First-principles data

## tin disulfide in Fd-3m, no. 227
LDA+SOC results
calculated VBM–CBM gap: 1.1 eV
measured: SnS2 (P-3m1): band gap 2.28 eV (single crystal, p-type, halogen-free vapor transport, 5% excess sulfur)

## Sr4ZnIn in P4/mmm, no. 123
DFT (PBEsol) results
formation energy from the elements: -0.2 eV atom⁻¹

## SnGe3S4 in Pm, on the lattice of SnGe3Se4
GW (G0W0@PBEsol) results
calculated direct gap Eg,dir: 2.046 eV
measured: Ge0.75Sn0.25S (Pnma): smallest direct gap 1.43 eV (nanostructure, diffuse reflectance)

## CaAg2GaGe in I4mm, no. 107
hybrid DFT (HSE06) results
calculated VBM–CBM gap: 0.0 eV

## Al3GaSi2O10 in Pnn2, no. 34
hybrid DFT (HSE06) results
calculated VBM–CBM gap: 6.4 eV

## diphosphorus trisulfide in P2_1/c, no. 14
r²SCAN+D3(BJ) results
wavenumber of the lowest-lying optical phonon at the Brillouin zone centre (negative if imaginary): 21.03 cm-1

## YAgGa in P6_3/mmc, no. 194
PET-OMAD-S (machine-learned potential) results
wavenumber of the lowest-lying optical phonon at the Brillouin zone centre (negative if imaginary): -43.26 cm-1

## BaCa3Zn4Ge4 in C2/m, no. 12, -2.4% uniaxial strain along [001], other dimensions held
DFT (r2SCAN) results
remark: without LO-TO splitting
ω_max(Γ): 252 cm-1